Computed values

| Compound | Symmetry | Method | Result | experimental value |
|---|---|---|---|---|
| CaPd₂Ge₂ | I4/mmm, tetragonal | DFT (r2SCAN) | plasmonic quality factor −ε1/ε2 at 633 nm 0.53; reflectivity at 633 nm 57 %; visible light transmission (VLT) at 10 nm film thickness 47 %; 633 nm reflectivity contrast between light polarizations 25 points; intermediate principal plasma energy normalized to the largest 0.91; mean interband contribution to Im ε between 800 and 2500 nm 24.2 | - |
| rhombohedral Sb2Te3 | R-3m | vdW-DF3-opt2 | magnetization M 0.00 μ_B/atom | - |
| Cs₂HgPdBr₆ | I4/mmm, tetragonal | rev-vdW-DF2 | magnetization M 0.00 μ_B/atom | - |
| CaPd2Ga | Fm-3m | DFT (r2SCAN) | ρ_calc 7.71 g/cm^3; E_coh 3.89 eV atom⁻¹; D(EF) 0.489 per eV per atom | - |
| RaBaNi₂O₆ | P6₃/mmc, hexagonal | r²SCAN+U | magnetization M 0.00 μ_B/atom | - |
| KLi₂BO₃ | Amm2, orthorhombic | DFT (r2SCAN) | average volume per atom 14.7 Å^3/atom | KLi2BO3 (Pnma): volume = 11.82 Å³/atom (diffraction) |
| CuMo3S4 | P-1 | r²SCAN+rVV10 | ρ_calc 5.91 g/cm^3; energy above the lowest-energy combination of other phases 29 meV per atom; E_coh 5.02 eV atom⁻¹; D(EF) 0.56 per eV per atom | CuMo3S4 (rhombohedral Chevrel phase, R-3): density = 5.82 g/cm³ |
| KGeTaO₅ | C2/c, monoclinic | DFT (r2SCAN) | ρ_calc 5.64 g/cm^3; E_coh 5.86 eV atom⁻¹ | - |
| Na₅PbSb | P4/mmm, tetragonal | DFT (r2SCAN) | heat of formation -0.30 eV atom⁻¹ | - |
| Li₅CuIn₃ | P3m1, trigonal | DFT (r2SCAN) | ρ_calc 4.70 g/cm^3; energy above the lowest-energy combination of other phases 28 meV per atom; E_coh 2.41 eV atom⁻¹; D(EF) 0.29 per eV per atom | - |
| Sc3Be8P8 | P-3m1 | r²SCAN, quasi-harmonic to first order | αV/3 at 300 K (r2SCAN) 8.7 ×10⁻⁶ K⁻¹; mean linear CTE (300–1000 K, r2SCAN) 10.6 ×10⁻⁶ K⁻¹; r2SCAN Grüneisen parameter γ at 300 K 1.10; αV BT (300 K, r²SCAN) 2.45 MPa/K | - |
| LiZnAs | P6₃mc, hexagonal | hybrid DFT (HSE06) | computed bandgap energy 1.37 eV | LiZnAs (F-43m): band gap = 1.51 eV |